Computed values

B2 ZrRu (space group Pm-3m) by PET-OMAD-S (machine-learned potential) -> cell volume per atom 17 Å³/atom; vs observed: volume 17.16 Å³/atom (diffraction)
WMoPdSi3 (space group Amm2) by MACE-MPA-0 (machine-learned potential) -> cell volume per atom 14 Å³/atom
Ga4AlIn3P8 (space group R3m) by PBE -> cell volume per atom 23 Å³/atom
Ge3BiGaTe6 (space group R3m), +2.4% equibiaxial strain in (0001) by rev-vdW-DF2 -> cell volume per atom 29 Å³/atom
Mg3SSeTe (space group P3m1), ε_[11-20] = -1%, uniaxial by PBE -> cell volume per atom 28 Å³/atom
Pb2Hg2S3Se (space group P3m1), at 1.5 GPa by PBEsol -> cell volume per atom 29 Å³/atom
ordered Si0.75Ge0.25O2 (space group Pmmm), ε_[100] = +1%, uniaxial by r2SCAN -> cell volume per atom 8 Å³/atom
MoWSe2Te2 (space group P-6m2), ε_[1-100] = +2.25%, uniaxial by rVV10 -> cell volume per atom 24 Å³/atom
Cu2NiAl (space group Fm-3m) by PBEsol -> cell volume per atom 12 Å³/atom
clausthalite (lead selenide), at 4 gigapascals by r2SCAN+rVV10 -> cell volume per atom 27 Å³/atom; vs observed: PbSe (Fm-3m) at ambient pressure: volume 28.67 Å³/atom (298 K, diffraction)
ordered In0.5Al0.5P (space group P-4m2), +1.6% equibiaxial strain in (001) by r2SCAN -> cell volume per atom 23 Å³/atom
Zn2Sn2S3Se (space group P3m1) by LDA -> cell volume per atom 25 Å³/atom